First-principles data

CAM-B3LYP predicts that C10H9IN2O in #2 has a theoretical minimum direct band gap of 6.786 eV.
HSEsol gives BiZnPTe in #166 a theoretical minimum direct band gap of 0.915 eV.
GGA-PBEsol predicts that LuGaO3 in Imma (on the lattice of LaGaO3) has a theoretical minimum direct band gap of 2.643 eV.
AM05 gives Sc2GeO5 in C2/c (-2% uniaxial strain along [010]) a theoretical minimum direct band gap of 4.397 eV.
AM05 gives lanthanum fluorosulfide in #194 a theoretical minimum direct band gap of 1.752 eV. In the lab, LaSF (P4/nmm) shows a band gap of 2.71 eV (powder, diffuse reflectance).
M11 gives BBO in #161 (+1% strain applied along the [0001] axis) a theoretical minimum direct band gap of 11.72 eV.
GW (G₀W₀@HSE06) predicts that C18H14O2Se2 in #2 (under biaxial strain of +0.75% in the (010) plane) has a theoretical minimum direct band gap of 2.606 eV.
HSE06 hybrid DFT predicts that InAl4BAs6 in #8 (at the lattice parameters of InAl4BP6) has a theoretical minimum direct band gap of 1.026 eV and a median energy of optical transitions of 5.564 eV.